DFT results

ordered VSe₀.₅Te₁.₅ in #156, in the unit cell of Mo₂SeTe₃ / PBE+D3(BJ) / magnetic moment per atom 0.3 μB per atom
Ag₂In in #25, biaxially strained by +1.2% in the (100) plane / PBE+D3 (remark: doubtful) / strain energy per atom 2.410 meV/atom
rutile-type tungsten(IV) oxide / revPBE / atomic volume 11 Å^3/atom; vs measured: WO2 (P21/c): volume = 11.09 Å³/atom (diffraction)
PbHgTe₂ in #156 / HSEsol / calculated minimum direct band gap 1.056 eV
Co₂NiSi₆ in #164 / DFT-PBE / heat of formation -0.5 eV per atom
CdZn₃S₃Se in #160, -0.5% uniaxial deformation along [0001] / DFT-PBEsol / a-axis lattice constant 7.865 angstrom / c-axis lattice parameter 9.525 angstrom / ρ_calc 4.723 g/cm3 / average nearest-neighbor distance 2.370 angstrom / minimum first-shell coordination distance d_min of S 2.338 angstrom / distance from S to its farthest first-shell neighbor 2.501 angstrom
KLiH₂S₂ in #115, at p = 4 GPa / DFT-PBEsol (remark: without LO-TO splitting) / maximum zone-center phonon frequency (no LO-TO splitting) 2458 cm-1
Na4MgAg in I422 / PET-OMAD-S (machine-learned potential) / single-crystal elastic constant C44 6.52 GPa
GeBiSbTe₄ in #119 / DFT-PBEsol / atomic volume 32 Å^3/atom
bismuth tellurium chloride in #186, uniaxially strained by +1.5% along [0001], zero transverse strain / HSEsol / calculated E_gap 1.8 eV; vs measured: BiTeCl (P63mc): band gap = 0.77 eV (an absorption edge that doping may raise slightly, at 5 K, by infrared transmission, on thin flakes)
RuCuAl₂ in #67, +1.5% [010]/[001] shear strain / MACE-MPA-0 (machine-learned potential) / strain energy per atom 0.847 meV/atom / shear stress τ 1.336 GPa
Y₂ScBN₄ in #139 / SevenNet-l3i5 (machine-learned potential) / atomic volume 13 Å^3/atom
ordered HgS₀.₅Se₀.₅ in #160 / Stillinger-Weber (force field) / single-crystal elastic constant C44 19.19 GPa / Poisson's ratio (Hill) 0.340 / polycrystalline P-wave velocity 3.313 km/s / speed of sound (shear waves, polycrystal) 1.631 km/s / Θ_D (elastic) 182.7 K
In4PSb3 in Cm / PET-MAD-S 1.6 (machine-learned potential) / G_VRH 22.05 GPa / Hill-averaged Young's modulus 57.23 GPa
MnFePtNi₉ in #38, biaxially strained by -1.2% in the (001) plane / DFT-PBEsol / a-axis lattice constant 3.484 angstrom / b 4.947 angstrom / c-axis lattice parameter 15.18 angstrom / ρ_calc 10.59 g/cm3 / average nearest-neighbor distance 2.448 angstrom / minimum first-shell coordination distance d_min of Pt 2.473 angstrom
Hf₂ZrS₅Se in #156, biaxially strained by +1.5% in the (0001) plane / HSE06@PBE / calculated E_gap 1.6 eV